When rhombohedral AlGaO₃ (aluminum gallium oxide) (R-3) is calculated with HSE06@PBE, the calculated smallest direct gap is 5.962 eV. Measurements on AlGaO3 (alloy, R-3c) find a band gap of 6.45 eV (film, XPS energy-loss onset).

When the (110) surface of Lu2Si2O7 (C2/m) (10.6 Å film) is calculated with DFT-PBE, the electron affinity is 2.47 eV.

When a (110)-oriented surface of orthorhombic ordered CsGaBr₁.₅Cl₁.₅ (Fmm2) (7.5 Å thick) is calculated with DFT-PBEsol, the mean distance to the nearest neighbour is 2.560 Å, the distance between the film's outermost nuclei is 8.172 Å and the shortest distance between two atoms is 2.209 Å.

When a (010)-oriented surface of orthorhombic CsI₃ (caesium triiodide) (Pnma) (10.2 Å thick) is calculated with optB88-vdW, the ionization energy is 5.85 eV.

We ran DFT-PBEsol on a (100)-oriented surface of monoclinic RuCoGeSi (P2₁) (4.6 Å thick) and found that its density of states within about 0.2 eV of the Fermi level is 0.958 states/eV per atom, its spin polarisation near the Fermi level is -23.85 % and its largest spin moment on one atom is 0.497 μB.

When a neutral Nb vacancy in TaNbP2 (Imm2) (36-atom cell, from the pure elements) is calculated with vdW-DF-C09 (remark: doubtful: it includes the strain energy of another functional's geometry), the formation energy is 4.81 eV.

We ran DFT-PBE on a (001)-oriented surface of tetragonal Nb₅CN₄ (I4/m) (6.6 Å thick) and found that its mean distance to the nearest neighbour is 2.146 Å, its distance between the film's outermost nuclei is 4.888 Å and its shortest distance between two atoms is 2.061 Å.

When a neutral vacancy on the O sublattice (7-fold site) in monoclinic Rb₃CuO₂ (rubidium copper oxide) (P2₁/c) (cell size N_atoms = 24) is calculated with DFT-r2SCAN, the mean outward shift of the defect site's first shell of neighbours is -0.078 Å and the largest shift of a host atom is 0.180 Å.

We ran PET-OMat-S (machine-learned potential) on orthorhombic ordered Al₀.₅In₀.₂₅Ga₀.₂₅Te (I222) (remark: doubtful: the cell and its end members may not have kept one structure) and found that its energy of mixing from In3GaTe4 and Al3GaTe4 in the I422 structure is 59.77 meV/atom.

We ran vdW-DF-cx on a neutral vacancy on the N sublattice (next to 2 Ge and 1 Si) in rhombohedral ordered Ge₁.₅Si₁.₅N₄ (R3) (28-atom cell, chemical potentials of the pure elements) (remark: doubtful: it includes the strain energy of another functional's geometry) and found that its formation energy is 3.45 eV.

When a (100)-oriented surface of monoclinic Sc₂InN₃ (scandium indium nitride) (C2/m) (9.6 Å thick) is calculated with DFT-PBEsol, the surface energy is 2.14 J/m2.

When a neutral native Cd interstitial in defect chalcopyrite cadmium aluminum selenide (I-4) (cell size N_atoms = 35) is calculated with DFT-r2SCAN, the largest shift of a host atom is 0.318 Å.

When In-site Ge in caesium silver indium chloride double perovskite (1 of 4 replaced) is calculated with DFT-PBEsol, the calculated widest gap near the Fermi level is 1.104 eV and the calculated gap between filled and empty levels is 0.000 eV.

When a (010)-oriented surface of monoclinic ordered Hf₀.₅Zr₀.₅O₂ (P2₁/m) (5.4 Å thick) is calculated with HSE06@PBE, the ionization energy is 6.69 eV.

We ran DFT-PBE on the (0001) surface of dhcp Co (P63/mmc) (10.1 Å film) and found that its net magnetic moment is 1.64 μB/atom.

We ran RPBE+D3 on the (110) surface of CuAl (P4/mmm) (10.3 Å film) (remark: doubtful: it includes the strain energy of another functional's geometry) and found that its surface energy is 1.63 J/m2.

We ran PBE+rVV10L on a sheet of Ti2S3Se (Cm) (1 layer) and found that its ionization energy is 6.26 eV.

When monoclinic ordered Cs₂HgTe₁.₅S₀.₅ (Pm) is calculated with DFT-PBEsol, the mean distance from S to its nearest neighbour is 2.335 Å and the mean distance from Te to its nearest neighbour is 2.603 Å.

We ran DFT-PBE on a neutral vacancy on the Se sublattice in a sheet of HfSe₂ (hafnium(IV) selenide) (+1% in-plane biaxial strain, 36-atom supercell) and found that its work function is 4.67 eV.

We ran DFT-PBE on the (111) surface of LaIn3 (Pm-3m) (8.3 Å film) and found that its mean distance to the nearest neighbour is 3.294 Å, its distance between the film's outermost nuclei is 5.557 Å and its shortest distance between two atoms is 3.218 Å.

When orthorhombic Ga₃PAs₂ (Imm2) is calculated with DFT-r2SCAN, the calculated smallest direct gap is 1.380 eV.

When a (11-20)-oriented surface of 3R-silver indium oxide (6.6 Å thick) is calculated with DFT-PBEsol, the electron affinity is 4.65 eV.

We ran RPBE on triclinic Hf₇ZrCN₇ (P1) and found that its density of states within about 0.4 eV of the Fermi level is 0.232 states/eV per atom.

When a (110) slab of ScAg intermetallic (thickness t ≈ 7 Å) is calculated with DFT-PBEsol, the work function is 3.60 eV.

We ran MACE-MPA-0 (machine-learned potential) on monoclinic LiNCO (Cm) and found that its volume is 11.9 Å³/atom.

We ran CHGNet 0.3.0 (machine-learned potential) on the (001) surface of TeO2 (P43212) (7.4 Å film) and found that its surface energy is 0.04 J/m2.

We ran RPBE on a neutral vacancy on the Ce sublattice in tetragonal CeCo₂Si₂ (cerium cobalt silicide) (I4/mmm) (25-atom cell, chemical potentials of the pure elements) (remark: doubtful: it includes the strain energy of another functional's geometry) and found that its formation energy is 3.72 eV.

We ran r2SCAN+rVV10 on the (100) surface of Ag3Al (Pmmn) (9.2 Å film) and found that its work function is 4.71 eV.

We ran DFT-PBEsol on a (10-10)-oriented surface of hexagonal WN (tungsten mononitride) (P6₃mc) (10.0 Å thick) and found that its surface energy is 1.37 J/m2.

We ran EAM (force field) on the (11-20) surface of CoAl3 (R-3m) (7.0 Å film) and found that its surface energy is 1.84 J/m2.

We ran PW91 on a (010)-oriented surface of alpha-Bi₂Pd (4.3 Å thick) (remark: doubtful: it includes the strain energy of another functional's geometry) and found that its surface energy is 0.64 J/m2.

When a (10-10)-oriented surface of 2H-aluminum monophosphide (16.8 Å thick) is calculated with DFT-PBE, the electron affinity is 3.86 eV.